- α-GeTe: DFT-LDA volume per atom 26.1 Å^3/atom; vs observed: GeTe (Fm-3m): volume = 27.16 Å³/atom (diffraction)
- α-WSi2, (001) biaxial strain, ε = -1.2%: DFT (PBE) volume per atom 13.4 Å^3/atom; vs observed: unstrained WSi2 (I4/mmm): volume = 13.48 Å³/atom (diffraction)